Computed values

CdSnO2 in Imma by PBE+D3(BJ) (remark: doubtful) -> electron band mass 0.80 m_e
LiPbAlP2 in Pmmm by PET-OMAD-S (machine-learned potential) (remark: doubtful: it relaxed to a cell whose proportions differ from the given one's by over 8%) -> enthalpy of formation 0.0 eV/atom
WMoO6, sheet by HSE (remark: doubtful) -> EA 6.8 eV
WMoGe2Si2 in P4mm, under uniaxial strain of +1% in the [110] direction, other dimensions fixed by PET-OMat-S (machine-learned potential) -> E(ε) − E(0) 1.740 meV/atom, uniaxial normal stress (compression negative) 3.787 GPa
W2MoSi6 in C222, +2.4% biaxial strain parallel to (100) by GGA-PBEsol -> a-axis length 4.522 Å, b lattice parameter 8.120 Å, c 6.748 Å, crystallographic density D_x 8.473 g/cm³, average nearest-neighbor distance 2.598 Å, shortest Si nearest-neighbour distance 2.591 Å
Sc6GaC2Bi in P4/mmm by PET-MAD-S 1.6 (machine-learned potential) (remark: without LO-TO splitting) -> maximum zone-center phonon frequency (no LO-TO splitting) 564 cm^-1
α-GeTe in R3m, -1.5% biaxial strain in the (0001) plane by WC -> average volume per atom 27 Å3/atom; vs experiment: unstrained GeTe (Fm-3m): volume = 27.27 Å³/atom (diffraction)
AuIn2Sb2 in P-1 by GGA-PBEsol -> longest In–X distance (X = first-shell neighbor) 3.718 Å
Mo3S4Te2, sheet, uniaxially strained by -0.8% along a shortest lattice vector by PBE0@PBE (remark: doubtful) -> valence band maximum below the vacuum level 5.4 eV
CsF (cesium fluoride) in Pm-3m, same cell size and shape as TlF by vdW-DF-cx -> calculated smallest direct gap 6.050 eV
ordered Sn0.5Si0.5O2 in Pnc2 by rigid-ion Morse (force field) (remark: doubtful: it relaxed to a cell whose proportions differ from the given one's by over 8%) -> Hill-averaged shear modulus G_H 106.7 GPa, E_VRH 266.2 GPa, Poisson's ratio ν_H in the Hill approximation 0.247, polycrystalline P-wave velocity 7.572 km/s, polycrystalline transverse sound velocity 4.387 km/s, Debye temperature from elastic constants 661.6 K
AlBNP in P3m1 by GGA-PBE -> total (electronic + ionic) dielectric constant 10
Fe2Co3Ni2 in I4mm, uniaxially strained by +1.2% along [110] by GGA-PBE -> magnetization M 1.6 Bohr magnetons per atom
Cr2Tl in I4/mmm by r²SCAN -> average volume per atom 15 Å3/atom
Cs2ZrCl6 in Fm-3m by r²SCAN -> average volume per atom 32 Å3/atom; vs experiment: volume = 31.31 Å³/atom (diffraction)
Hf2Au3In3 in Amm2 by SevenNet-l3i5 (machine-learned potential) -> enthalpy of formation -0.2 eV/atom
GeBi2Sb2Te7 in P3m1, +1.5% biaxial strain in the (0001) plane by r²SCAN -> hole effective mass (harmonic mean over directions) 0.056 m_e
Fe2IrNi5 in I4/mmm, pressurized to 16 GPa by GGA-PBE -> volume strain ε_V -6.437 %
Pb4SSe2Te in R3m, -0.5% biaxial strain parallel to (0001) by GGA-PBE -> a-axis length 4.397 Å, c 43.54 Å, crystallographic density D_x 7.834 g/cm³, average nearest-neighbor distance 3.090 Å, shortest Se nearest-neighbour distance 3.095 Å, longest Se–X distance (X = first-shell neighbor) 3.116 Å
Pd5CoGeSi2 in Amm2 by PET-OMat-S (machine-learned potential) (remark: without LO-TO splitting) -> maximum zone-center phonon frequency (no LO-TO splitting) 369 cm^-1
WMo3SSe7, sheet, isotropic in-plane strain of -2% by Stillinger-Weber (force field) -> E(ε) − E(0) 11.24 meV/atom, average in-plane stress σ_2D (+ tensile, − compressive) -3.017 N/m
HgTe in P3221 by HSE06@PBE -> calculated VBM–CBM gap 1.0 eV; vs experiment: HgTe (zincblende, F-43m): band gap = 0.0 eV (298 K, zero-gap, direct)
TiSnSe4 in Imma by revPBE -> electronic DOS in a window of about ±0.4 eV centered on the Fermi energy 0.344 states/eV per atom
MoSi2-type Cr2Al by LAK -> calculated VBM–CBM gap 0.0 eV